With r²SCAN+D3(BJ)+SOC, we obtain for TaNb3C2Se4 (Cm) (remark: doubtful: it includes the strain energy of another functional's geometry) a formation energy per atom of -0.93 eV/atom. With PET-MAD-S 1.6 (machine-learned potential), we obtain for BaAuSn3 (I4mm, no. 107) a formation energy per atom of -0.55 eV/atom. With optB86b-vdW, we obtain for Li2TlAsS4 (I-42m, no. 121) (remark: doubtful: it includes the strain energy of another functional's geometry) a formation energy per atom of -0.75 eV/atom. Calculations on TlSrSCl (R3m, no. 160) with LDA (remark: doubtful: it includes the strain energy of another functional's geometry) yield a formation energy per atom of -1.67 eV/atom. Calculations on Sr2LiO2Br (R-3m, no. 166) with r²SCAN+D4 yield a formation energy per atom of -2.58 eV/atom. Calculations on Ti2RuMoN4 (P-6m2, no. 187) with optB88-vdW (remark: doubtful: it includes the strain energy of another functional's geometry) yield a formation energy per atom of -0.88 eV/atom. With r²SCAN, we obtain for Si3C (P63mc, no. 186) a formation energy per atom of 0.28 eV/atom. With r²SCAN, we obtain for RuCd2 (I4/mcm, no. 140) a formation energy per atom of 0.26 eV/atom. Calculations on SrYSi4 (I-4m2, no. 119) with GGA-PBEsol yield a formation energy per atom of -0.52 eV/atom. With GGA-PBEsol, we obtain for HgZn4Te5 (I-4, no. 82) a formation energy per atom of -0.35 eV/atom. With LDA, we obtain for hexagonal BaBr2 (P-62m) (remark: doubtful: it includes the strain energy of another functional's geometry) a formation energy per atom of -2.55 eV/atom. When BaBr2 (Pnma) is measured, the formation enthalpy is -757.2 kJ/mol (quoted from a thermochemical compilation). Calculations on HfNbTi2N4 (I4/mmm) with GGA-PBEsol yield a formation energy per atom of -1.71 eV/atom. With RPA@r²SCAN, we obtain for SrGa2H2 (P-3m1) (remark: doubtful: it includes the strain energy of another functional's geometry) a formation energy per atom of -0.46 eV/atom. With OFR2, we obtain for Al2PSb (Cm, no. 8) a formation energy per atom of -0.39 eV/atom. With RPA@PBEsol, we obtain for CaZrCo2 (P4/mmm, no. 123) (remark: doubtful: it includes the strain energy of another functional's geometry) a formation energy per atom of 0.05 eV/atom. With LDA, we obtain for LaRhAl4Si2 (P4/mmm) a formation energy per atom of -0.67 eV/atom.